Calculated properties

r²SCAN+U gives UAgLiCl6 in P-31c a V/N of 25.4 Å^3/atom.
r2SCAN predicts that RbHoP4O12 in P21/c has a V/N of 13.2 Å^3/atom.
r2SCAN gives SnGaRu2La2 in Cm a V/N of 22.9 Å^3/atom.
r2SCAN gives NpBi2AgO8 in P-1 a V/N of 14.9 Å^3/atom.
r²SCAN+U gives PuSr2TlBr8 in P2/m a V/N of 38.7 Å^3/atom.
r2SCAN gives CuCm2(SO4)2(TeO3)2 in P-1 a V/N of 14.0 Å^3/atom.
r2SCAN gives Mg3Ru2 in P4132 a V/N of 16.5 Å^3/atom. Experimentally, it has a volume of 16.63 Å³/atom (diffraction).
r²SCAN+rVV10 gives AsSe in P212121 a V/N of 27.6 Å^3/atom. In experiments on AsSe (P21/c), the volume is 26.65 Å³/atom (diffraction).
r²SCAN+rVV10 predicts that Np2KCs3Se6 in C2/m has a V/N of 34.5 Å^3/atom.
r²SCAN+rVV10 predicts that dashkovaite (C2H6MgO6) has a V/N of 9.1 Å^3/atom.
r²SCAN+rVV10 predicts that PtLaBa in P-3m1 has a V/N of 41.4 Å^3/atom.
r²SCAN+rVV10 predicts that PaBaTlS4 in I4mm has a V/N of 30.5 Å^3/atom.
r2SCAN predicts that LaHSe in P6_3/mmc has a V/N of 19.8 Å^3/atom.
r2SCAN predicts that RaSrLuBiO6 in Pc has a V/N of 15.3 Å^3/atom.
r²SCAN+rVV10 gives Y2LaSr3Te6 in C2/m a V/N of 33.2 Å^3/atom.
r2SCAN predicts that GaIr5Mn2B2 in P4/mbm has a V/N of 12.7 Å^3/atom.